Computed values

- SrV(AsO4)2 [C2/m]: r2SCAN+U (remark: has imaginary modes) largest imaginary phonon frequency -54 cm⁻¹, maximum phonon frequency 941 cm⁻¹, highest LO phonon frequency at Γ 930 cm⁻¹
- RbPrNb2O7 [Imma, No. 74]: r2SCAN (remark: has imaginary modes) largest imaginary phonon frequency -103 cm⁻¹, maximum phonon frequency 938 cm⁻¹
- AgGa3As2Se2 [P-4m2]: r2SCAN specific heat at constant volume at 298 K 0.301 J/(g K)
- RbGaSbH [P3m1]: r2SCAN+rVV10 (remark: without LO-TO splitting) maximum zone-center phonon frequency (no LO-TO splitting) 1622 cm⁻¹
- RbScO2 [R-3m, No. 166]: r2SCAN vibrational free energy F_vib at T = 50 K 53 meV/atom, vibrational free energy F_vib at T = 100 K 51 meV/atom, vibrational free energy F_vib at T = 200 K 39 meV/atom, vibrational free energy F_vib at T = 298 K 20 meV/atom, vibrational free energy F_vib at T = 600 K -80 meV/atom, vibrational free energy F_vib at T = 1000 K -269 meV/atom
- Sr2(NO3)(OH)3 [P-62m, No. 189]: r2SCAN powder SHG coefficient 0.33 pm/V, maximum second-order NLO coefficient d for co-polarized fundamental and SH waves 0.48 pm/V, Miller δ 0.068 pm/V
- matlockite-type strontium chlorofluoride [P4/nmm, No. 129]: r2SCAN pressure shift rate of the highest-frequency vibrational mode 6.0 cm-1/GPa, mode Grüneisen parameter of the highest-frequency phonon 1.03, min. Grüneisen γ (modes ≥ 50 cm-1) 0.9, bulk modulus B 54 GPa [measured: bulk modulus 53.7 GPa]
- Co2AlO4 [Imma]: r2SCAN+U vibrational free energy F_vib at T = 50 K 82 meV/atom, vibrational free energy F_vib at T = 100 K 82 meV/atom, vibrational free energy F_vib at T = 200 K 77 meV/atom, vibrational free energy F_vib at T = 298 K 67 meV/atom, vibrational free energy F_vib at T = 600 K 1 meV/atom, vibrational free energy F_vib at T = 1000 K -138 meV/atom
- Sr2MgP2 [Cmc21], holes: r2SCAN+SOC thermopower S with 1e+18 carriers/cm³ at 600 K 625 μV/K, thermopower S with 1e+19 carriers/cm³ at 600 K 429 μV/K, thermopower S with 1e+20 carriers/cm³ at 600 K 246 μV/K, thermopower S with 1e+21 carriers/cm³ at 600 K 110 μV/K
- BeCdSn2As4 [I-4, No. 82]: r2SCAN and r2SCAN+rVV10 electronic dielectric constant 13.0, ionic contribution to the dielectric constant 2.26, refractive index (RI) 3.60, birefringence 0.031, sub-bandgap reflectance 0.319, electronic part of the polarisability (α_el) 37.9 Å³ per formula unit
- half-Heusler DyAuPb, conduction electrons: r2SCAN+SOC (remark: The undoped crystal's own electrons and holes change the coefficient by 10 μV/K or more up to 10²⁰ per cm³ at 300 K, up to 10²⁰ at 600 K and up to 10²⁰ at 900 K, and the second set's often at heavier doping and lower temperature too. Those values hang on the overlap, and on giving electrons and holes the same relaxation time. r2SCAN can close a real gap. In the DFT code and without spin-orbit coupling, HSE06 gives these bands no gap) peak relaxation-time-normalized power factor at 600 K with S at least 100 μV K⁻¹ in absolute value 32 ×10¹⁰ W/(m K² s)
- Ca2NbN3 [C2/c], holes: HSE06+SOC thermopower S with 1e+18 carriers/cm³ at 600 K 544 μV/K, thermopower S with 1e+19 carriers/cm³ at 600 K 347 μV/K, thermopower S with 1e+20 carriers/cm³ at 600 K 166 μV/K, thermopower S with 1e+21 carriers/cm³ at 600 K 48 μV/K
- elpasolite Cs2NaErF6: r2SCAN position of the strongest infrared absorption band 166 cm⁻¹, maximum IR mode intensity 768 km/mol, IR intensity summed over all modes 1849 km/mol, highest LO frequency of the IR-active modes 432 cm⁻¹
- Bi2In4S9 [P-3c1, No. 165]: HSE06 electronic dielectric constant 8.71, refractive index (RI) 2.95, birefringence 0.051, sub-bandgap reflectance 0.244, electronic part of the polarisability (α_el) 62.0 Å³ per formula unit
- Li2SeO4·H2O [P21, No. 4], holes: HSE06+SOC (remark: The holes are so heavy that they may hop rather than move in bands, which the calculation assumes) maximum PF/τ at 300 K 6.0 ×10¹⁰ W/(m K² s), maximum PF/τ at 600 K 5.3 ×10¹⁰ W/(m K² s), maximum PF/τ at 900 K 5.6 ×10¹⁰ W/(m K² s)
- SrGaNbO5 [C2/c, No. 15], conduction electrons: r2SCAN+SOC maximum PF/τ at 300 K 12 ×10¹⁰ W/(m K² s), maximum PF/τ at 600 K 36 ×10¹⁰ W/(m K² s), maximum PF/τ at 900 K 54 ×10¹⁰ W/(m K² s)